Simulation summary

We ran r2SCAN meta-GGA on Fe$_{2}$Ca$_{2}$N$_{3}$ (space group C2/m) and found that its ratio of lattice thermal conductivity to coefficient of linear thermal expansion at 300 K (r2SCAN) is 0.77 MW/m.

We ran r2SCAN meta-GGA on NbP4O12 (space group Pbcn) and found that its shear modulus μ is 20 GPa and its E-modulus is 26 GPa.

When Bi2MgTiO6 (space group R3) is calculated with MPB, on r²SCAN with the gap of HSE06, the smallest centre-to-centre separation of a waveguide pair at λ = 450 nm is 535 nm.

We ran Meep, on r²SCAN with the gap of HSE06 on Al$_{3}$Ga$_{2}$SI$_{9}$ (space group P1) and found that its wire-grid polarizer extinction ratio at 193 nm is 48.5 dB and its TM transmittance of the wire-grid polarizer at 193 nm is 28 %.

We ran r2SCAN meta-GGA on BeBaTe$_{2}$ (space group C2/c) and found that its calculated direct gap E$_{g}$^dir is 2.28 eV.

When NbLi$_{3}$O$_{4}$ (space group Pmn2$_{1}$) (element: Li) is calculated with harmonic phonons in HSE06 (as a correction to r²SCAN's), the lowest ω$_{opt}$(Γ) from HSE06 (< 0 if imaginary) is 119 1/cm, the HSE06 hybrid-functional frequency of the top Gamma-point mode excluding the LO shift is 845 1/cm, the lowest phonon frequency at cell-doubling wavevectors (HSE06, negative if imaginary) is 77 1/cm, the largest imaginary phonon frequency (HSE06, given as negative, 0 if none) is 0 1/cm, the highest phonon wavenumber from the HSE06 hybrid functional is 875 1/cm and the ⟨ω$_{ph}$⟩ (HSE06) is 403 1/cm.

When SnRu$_{4}$Sc$_{3}$(2$\bar{1}$$\bar{1}$3) (space group R3) is calculated with r2SCAN meta-GGA, the surface energy γ is 1.57 J m⁻².

We ran r2SCAN meta-GGA on GaLaGeO$_{5}$ (space group P$\bar{1}$) and found that its shear modulus μ is 51 GPa and its E-modulus is 136 GPa.

We ran r2SCAN meta-GGA on Ta$_{2}$Zr$_{2}$HfO$_{11}$ (space group C2) and found that its density is 6.62 g/cm^3 and its E$_{coh}$ is 7.50 eV per atom.

When antifluorite SnMg$_{2}$(331) is calculated with r²SCAN+rVV10, the surface energy γ is 0.75 J m⁻².

When MgAgYTe$_{3}$ (space group R3m) (temperature: 300) is calculated with derived from AMSET without the carriers' screening of phonons (r²SCAN's bands fitted to HSE06's, with spin-orbit coupling), and from the phonons' Boltzmann equation (r²SCAN), the peak n-type ZT at 600 K with the lattice thermal conductivity scaled from 300 K is 1.07.

When half-Heusler CoNbSb is calculated with r2SCAN meta-GGA, the bulk modulus B is 168 GPa.

We ran r²SCAN+U on NiZnO$_{2}$ (space group R$\bar{3}$m) and found that its density is 6.86 g/cm^3 and its signed distance to the hull of all other phases (positive above) is 61 meV/atom.

When CrO$_{2}$ (space group I4/m) is calculated with r²SCAN+rVV10, the volume is 11.5 Å³/atom. Measurements on CrO2 (P42/mnm) find a volume of 9.50 Å³/atom (diffraction).

We ran r2SCAN meta-GGA on V$_{4}$MgLiN$_{6}$ (space group P6$_{3}$22) and found that its net spin moment is 0.00 μ_B/atom.

When GaRbCs$_{2}$OS$_{2}$ (space group P2$_{1}$/c) is calculated with HSE06 hybrid DFT, the κ$_{ph}$ at 300 K along the most thermally conductive direction, from the BTE at the HSE06 level is 0.39 W m-1 K-1.

We ran an optimally tuned hybrid (PBE-based, with a spin-orbit correction) on rhombohedral perovskite AlLaO$_{3}$ and found that its calculated difference between the minimum direct gap and the fundamental gap with the optimally tuned hybrid functional is 0.02 eV.

When In$_{2}$CaTe$_{3}$ (space group P$\bar{3}$m1) is calculated with r²SCAN+rVV10, the calculated bandgap is 0.00 eV.

When SnMgSb$_{2}$ (space group I$\bar{4}$2d) (temperature: 900, bands: hse06, carriers: electrons, doping: 19) is calculated with perturbation theory (r²SCAN), the optical dielectric constant (AMSET input) is 12.0.

We ran r2SCAN meta-GGA on Ga$_{6}$Pt$_{3}$Sc (space group P6$_{3}$/mcm) and found that its formation enthalpy is -0.58 eV per atom.

We ran r2SCAN meta-GGA on MoV$_{2}$N$_{3}$(11$\bar{2}$0) (space group P$\bar{6}$2m) and found that its surface energy γ is 2.76 J m⁻².

We ran r2SCAN meta-GGA on V$_{2}$CoSe$_{4}$ (space group C2/m) and found that its shear modulus μ is 44 GPa and its E-modulus is 109 GPa.

When Zn$_{10}$Mg$_{5}$Ca$_{3}$(11$\bar{1}$) (space group Cc) is calculated with r2SCAN meta-GGA, the surface energy γ is 0.90 J m⁻².

We ran r2SCAN meta-GGA on GaCdAsSe (space group P3m1) and found that its bulk modulus B is 60 GPa.